Computed values

## AuPdTi2 [Pmm2], under uniaxial strain of +1.5% in the [001] direction
PBEsol results
density of states within about 0.2 eV of the Fermi level: 1.124 states/eV per atom
mean Fermi velocity: 2.644 10⁵ m/s
energy relative to the unstrained cell: 2.235 meV/atom
uniaxial stress, positive in tension: 3.022 GPa

## PdTeSe [C2/m]
PBE results
volume: 22.8 Å³ per atom

## AlNb4C3 MAX phase, under uniaxial strain of +1.5% in the [1-100] direction
PET-OMat-S (machine-learned potential) results
energy relative to the unstrained cell: 2.961 meV/atom
uniaxial stress, positive in tension: 4.775 GPa

## VZrSe4 [Pc], +1.6% (001) biaxial strain
LDA results
net magnetic moment: 0.17 μB per atom

## W3Mo2N5 [Amm2], +1.6% biaxial strain in the (100) plane
PBEsol results
density of states within about 0.2 eV of the Fermi level: 0.527 states/eV per atom
mean in-plane stress, positive in tension: 10.57 GPa

## Ba2SI2 [Ibam], under uniaxial strain of -3% in the [010] direction
HSE06@PBE results
calculated smallest direct gap: 3.841 eV

## Hf2SiN4 [Fd-3m], +2% (111) biaxial strain
PBEsol results
volume: 11.7 Å³ per atom

## GaV3Ti3Ge [R3]
PET-OMAD-S (machine-learned potential) results
remark: without LO-TO splitting
highest zone-center phonon frequency: 270 cm⁻¹

## ScInGa2O6 [R3]
PBE results
bulk modulus: 176 GPa

## body-centered cubic Ni
PBEsol results
density of states within about 0.2 eV of the Fermi level: 1.808 states/eV per atom
mean Fermi velocity: 2.517 10⁵ m/s
spin polarisation near the Fermi level: -57.61 %
largest spin moment on one atom: 0.554 μB
observed: Ni (Fm-3m): ordered moment 0.62 μB (for Ni, neutron scattering)

## InAlN2 [P3m1]
PET-OMat-S (machine-learned potential) results
elastic constant C44: 61.89 GPa
Poisson's ratio (Hill average): 0.287
Vickers hardness (empirical estimate): 11.09 GPa
longitudinal speed of sound in a polycrystal: 6.797 km/s
transverse speed of sound in a polycrystal: 3.717 km/s
elastic Debye temperature: 521.4 K

## 4H-ZnSe
GLLB-SC results
calculated band gap: 2.39 eV
observed: ZnSe (F-43m): band gap 2.58 eV (298 K)

## Nb5CN4 [R-3m], pressurized to 9 GPa
r²SCAN results
change in volume: -2.690 %

## Si4GeSn3 [Cm], +1.2% (001) biaxial strain
r²SCAN results
volume: 26.0 Å³ per atom

## PdSe [F-43m]
PET-OMAD-S (machine-learned potential) results
volume: 21.9 Å³ per atom
observed: PdSe (P42/mbc): volume 19.50 Å³/atom (153 K, diffraction)

## Zn2SSe [Pmn21]
PBEsol results
remark: without LO-TO splitting
highest zone-center phonon frequency: 320 cm⁻¹